Formula & Symmetry & System & experimental value & Functional & Remark & Cell volume per atom [A^3/atom] \\
\hline
In$_{3}$Rh & Cmcm, no. 63 & - & - & MACE-MPA-0 (machine-learned potential) & - & 21.1 \\
Ba2Ca2As2O & I4/mmm & - & - & r²SCAN & - & 27.0 \\
Co$_{3}$Ge$_{3}$PdSi & Cm, no. 8 & - & - & r2SCAN+rVV10 & - & 13.3 \\
Zr2FeIr2CoAl2 & P-4m2 & - & - & GGA-PBEsol & - & 14.6 \\
Ge$_{2}$NiY & Cmcm, no. 63 & +1% biaxial strain in the (010) plane & - & r²SCAN & - & 17.7 \\
Hf$_{2}$RuTi & P4/mmm, no. 123 & -0.75% biaxial strain in the (001) plane & - & TPSS & - & 18.0 \\
C$_{10}$H$_{18}$Br$_{2}$N$_{4}$S$_{2}$Sn & P$\bar{1}$, no. 2 & +1.2% uniaxial strain along [010] & unstrained C10H18Br2N4S2Sn (P-1): volume 11.75 Å³/atom (293 K, diffraction) & PET-MAD-S 1.6+D3(BJ) (machine-learned potential) & doubtful: the cells may differ in a second way, such as a distortion that only some of them made, so their differences needn't come from the stated change & 11.3 \\
N$_{3}$Nb$_{2}$Ta & Immm, no. 71 & at 1.5 GPa & - & r²SCAN & - & 10.7 \\
GaInSe$_{2}$ & P3m1, no. 156 & - & - & r2SCAN+D3(BJ) & - & 26.9 \\
CoAu3 & Pm-3m & - & - & GGA-PBEsol & not the ground state & 15.6 \\
Y4N2STe2 & C2/m & +0.8% uniaxial strain along [001] & - & r²SCAN & - & 24.4 \\
Pd$_{4}$Ta & I4/m, no. 87 & - & - & MACE-MPA-0 (machine-learned potential) & - & 15.6 \\
CsNiO$_{2}$ & Cmcm, no. 63 & no spin & - & GGA-PBEsol & - & 21.2 \\
rhombohedral Ga$_4$Te$_2$SeS & R3m & - & - & rev-vdW-DF2 & - & 27.4 \\
ZrCo2As2 & P-3m1 & - & - & MACE-MPA-0 (machine-learned potential) & - & 16.0 \\
AuIn$_{3}$Pt & P2/m, no. 10 & - & - & r²SCAN & - & 21.3 \\